Calculated properties

GGA-PBEsol predicts that tetragonal ZrGeSi$_{2}$O$_{8}$ (No. 82) has a cell parameter a of 4.581 Å, a c-axis lattice parameter of 10.75 Å, a D$_{calc}$ of 5.122 g/cm³, an average nearest-neighbour interatomic distance of 1.722 Å, a minimum first-shell coordination distance d$_{min}$ of Ge of 1.920 Å and a maximum distance from Ge to its first-shell neighbors of 1.920 Å.

rev-vdW-DF2 gives TiMoS3Se (P3m1) (-0.75% biaxial strain in the (0001) plane) a cell parameter a of 3.249 Å, a c-axis lattice parameter of 24.67 Å, a D$_{calc}$ of 4.697 g/cm³, an average nearest-neighbour interatomic distance of 2.435 Å, a minimum first-shell coordination distance d$_{min}$ of Mo of 2.415 Å and a maximum distance from Mo to its first-shell neighbors of 2.538 Å.

GGA-PBEsol predicts that hcp Rh (P63/mmc) has a cell parameter a of 2.688 Å, a c-axis lattice parameter of 4.329 Å, a D$_{calc}$ of 12.62 g/cm³ and an average nearest-neighbour interatomic distance of 2.663 Å. In experiments on Rh (fcc, Fm-3m), the density is 12.4 g/cm³ (293 K).

GGA-PBEsol gives tetragonal Sc$_{2}$InAlN$_{4}$ (No. 123) (-1.5% [001] uniaxial strain) a cell parameter a of 3.156 Å, a c-axis lattice parameter of 8.762 Å, a D$_{calc}$ of 5.475 g/cm³, an average nearest-neighbour interatomic distance of 2.090 Å, a minimum first-shell coordination distance d$_{min}$ of In of 2.232 Å and a maximum distance from In to its first-shell neighbors of 2.377 Å.

PBE+D3(BJ) predicts that monoclinic In$_{4}$Se$_{3}$S (No. 8) ((100) plane strained biaxially by -1.5%) has a cell parameter a of 16.86 Å, a lattice parameter b of 3.939 Å, a c-axis lattice parameter of 6.819 Å, a D$_{calc}$ of 5.390 g/cm³, an average nearest-neighbour interatomic distance of 2.602 Å and a minimum first-shell coordination distance d$_{min}$ of Se of 2.636 Å.

PBE+U predicts that VFe4ZnO8 (Imm2) has a cell parameter a of 5.980 Å, a lattice parameter b of 6.095 Å and a c-axis lattice parameter of 8.607 Å.

r²SCAN predicts that monoclinic HfTiRu$_{2}$O$_{8}$ (No. 10) (+1.2% [100] uniaxial strain) has a cell parameter a of 4.678 Å, a lattice parameter b of 3.098 Å, a c-axis lattice parameter of 9.174 Å, a D$_{calc}$ of 6.951 g/cm³, an average nearest-neighbour interatomic distance of 1.987 Å and a minimum first-shell coordination distance d$_{min}$ of Ti of 1.984 Å.

GGA-PBEsol predicts that orthorhombic magnesium silicon nitride has a cell parameter a of 5.277 Å, a lattice parameter b of 6.470 Å, a c-axis lattice parameter of 4.994 Å, a D$_{calc}$ of 3.132 g/cm³, an average nearest-neighbour interatomic distance of 1.827 Å and a minimum first-shell coordination distance d$_{min}$ of Mg of 2.070 Å. When it is measured, a = 5.271, b = 6.469, c = 4.984 Å (10 K, time-of-flight neutron powder diffraction, on the paper's own axes) and the density is 3140 kg/m³ (ceramic, 300 K).

LDA gives tetragonal InGa$_{2}$AsSb$_{2}$ (No. 119) a cell parameter a of 4.276 Å, a c-axis lattice parameter of 18.17 Å, a D$_{calc}$ of 5.724 g/cm³ and an average nearest-neighbour interatomic distance of 2.584 Å.

GGA-PBE predicts that CrB-type yttrium monosilicide (No. 63) has a cell parameter a of 4.280 Å, a lattice parameter b of 10.56 Å, a c-axis lattice parameter of 3.837 Å, a D$_{calc}$ of 4.481 g/cm³, an average nearest-neighbour interatomic distance of 2.728 Å and a minimum first-shell coordination distance d$_{min}$ of Si of 2.503 Å. When it is measured, a = 4.25 Å (on the paper's own axes) and the density is 4.53 g/cm³ (X-ray).

GGA-PBEsol gives tetragonal PdNi$_{6}$Al (No. 123) ((001) plane strained biaxially by -1.6%) a cell parameter a of 3.505 Å, a c-axis lattice parameter of 7.213 Å, a D$_{calc}$ of 9.099 g/cm³, an average nearest-neighbour interatomic distance of 2.478 Å, a minimum first-shell coordination distance d$_{min}$ of Pd of 2.478 Å and a maximum distance from Pd to its first-shell neighbors of 2.548 Å.

PBE+D3(BJ) gives tetragonal tungsten triselenide (WSe$_{3}$) (No. 127) ((001) plane strained biaxially by +0.75%) a cell parameter a of 11.89 Å, a c-axis lattice parameter of 3.839 Å, a D$_{calc}$ of 5.146 g/cm³, an average nearest-neighbour interatomic distance of 2.310 Å, a minimum first-shell coordination distance d$_{min}$ of Se of 2.267 Å and a maximum distance from Se to its first-shell neighbors of 2.437 Å.

PBE+D3(BJ) gives NbWMo2S8 (P3m1) (+1.5% biaxial strain in the (0001) plane) a cell parameter a of 3.234 Å, a c-axis lattice parameter of 23.91 Å, a D$_{calc}$ of 5.559 g/cm³, an average nearest-neighbour interatomic distance of 2.428 Å, a minimum first-shell coordination distance d$_{min}$ of S of 2.417 Å and a maximum distance from S to its first-shell neighbors of 2.451 Å.

GGA-PBEsol predicts that CoPt2Ni (Pmmm) (-3% biaxial strain in the (001) plane) has a cell parameter a of 2.587 Å, a lattice parameter b of 3.508 Å, a c-axis lattice parameter of 5.481 Å, a D$_{calc}$ of 16.95 g/cm³, an average nearest-neighbour interatomic distance of 2.573 Å and a minimum first-shell coordination distance d$_{min}$ of Ni of 2.577 Å.

GGA-PBE gives monoclinic Zn$_{8}$S$_{2}$Se$_{3}$Te$_{3}$ (No. 6) a cell parameter a of 7.137 Å, a lattice parameter b of 4.124 Å, a c-axis lattice parameter of 13.52 Å, a D$_{calc}$ of 5.038 g/cm³, an average nearest-neighbour interatomic distance of 2.467 Å and a cell angle beta (conventional cell) of 90.03 deg.

r²SCAN predicts that trigonal Mo$_{2}$Ru$_{2}$CN$_{3}$ (No. 156) (at 8 gigapascals) has a cell parameter a of 2.874 Å, a c-axis lattice parameter of 11.27 Å, a D$_{calc}$ of 9.226 g/cm³, an average nearest-neighbour interatomic distance of 2.042 Å, a minimum first-shell coordination distance d$_{min}$ of C of 2.038 Å and a maximum distance from C to its first-shell neighbors of 2.253 Å.